DFT results

CoRuNi₂Ge₄ in No. 6; MACE-MPA-0 (machine-learned potential); min. optical phonon freq. at Γ (imag. as negative): 99.88 cm-1
InGaAs2 in P-4m2, on the lattice of InGaSb2; PW91; calculated band gap Eg: 0.00 eV; vs experimental value: Ga0.5In0.5As (alloy, F-43m): band gap = 0.72 eV (polycrystal, 300 K, direct, n = 5e16 to 2.5e18 cm-3, photoconductivity)
PdPTe in No. 8, [100] axis strained uniaxially by +2%; LDA; DOS within ~0.2 eV of EF: 0.411 states/eV per atom; average Fermi velocity: 7.749 10⁵ m/s; strain energy: 1.958 meV atom⁻¹; σ_uniaxial (tensile > 0): 1.771 GPa
MgSn₅O₆ in No. 6, at 7.5 gigapascals; r²SCAN+D3(BJ); CBM effective mass: 0.52 m0
VW₄C₅ in No. 187; r2SCAN (remark: doubtful: it includes the strain energy of another functional's geometry); formation enthalpy: -0.21 eV/atom
Sb₂STe₂ in No. 160; PBEsol+D3(BJ); calculated direct band gap: 0.248 eV
B2 PdIn; PBEsol; formation enthalpy: -0.50 eV/atom; vs experimental value: formation enthalpy = -122.8 kJ/mol (powder, 320 K, liquid-tin solution calorimetry)
ordered WS₁.₇₅Se₀.₂₅ in No. 156, +1.8% shear, axes [11̄00] and [0001]; PBE+D3(BJ); calculated direct band gap: 1.390 eV
In₃AsSb₂ in No. 119, -0.75% isotropic strain within the (100) plane; MACE-MPA-0 (machine-learned potential); strain energy: 0.958 meV atom⁻¹; ⟨σ∥⟩ (tension positive): -0.601 GPa
GaAlPSb in Pmm2; SevenNet-0 (machine-learned potential); average volume per atom: 24.9 A^3/atom
CaCdSi2O6 in C2/c; PBEsol; static dielectric constant κ: 9.7
Pb2AlTaO6 in P4/mmm; PBEsol; harmonic mean of the directional hole effective masses: 0.472 m0
SrHfRu₄Si₄ in No. 12, -1.6% isotropic strain within the (010) plane; r2SCAN; DOS within ~0.2 eV of EF: 0.433 states/eV per atom
NiO₈Cl₂, ultrathin sheet, +1% equibiaxial in-plane strain; r2SCAN; electron affinity χ: 5.67 eV
orthorhombic tridymite (silica) in No. 20, +2% isotropic strain within the (100) plane; PBE (remark: doubtful); harmonic mean of the directional hole effective masses: 2.101 m0
beta-Ge3N4 in P63/m; PBEsol0; calculated direct band gap: 4.224 eV
orthorhombic zinc silicon nitride in No. 33; PBE0@PBE; calculated band gap Eg: 5.67 eV
ordered InAs₀.₇₅P₀.₂₅ in No. 215, [001] axis strained uniaxially by +1.5%; AM05; average volume per atom: 28.1 A^3/atom
NaGe₃ in No. 221; PBE (remark: doubtful: the k-mesh, or the interpolation on it, may be too coarse); DOS within ~0.2 eV of EF: 0.378 states/eV per atom
antiperovskite Sr₃NSb in No. 221; PBE0; calculated band gap Eg: 1.70 eV; vs experimental value: band gap = 1.15 eV (powder, diffuse reflectance)
ZnHgSeTe in No. 160, cell parameters taken from CdHgSeTe; MACE-MPA-0 (machine-learned potential) (remark: without LO-TO splitting); top zone-centre optical mode: 138 cm-1
KYHg2Cl8 in Cm; HSE06@PBE; calculated direct band gap: 3.571 eV
Ba₂ZrTiO₆ in No. 123, +1% isotropic strain within the (100) plane; LDA; calculated direct band gap: 1.923 eV
SnSi₅C₆ in No. 156; PBE (remark: doubtful: it includes the strain energy of another functional's geometry); formation enthalpy: 0.05 eV/atom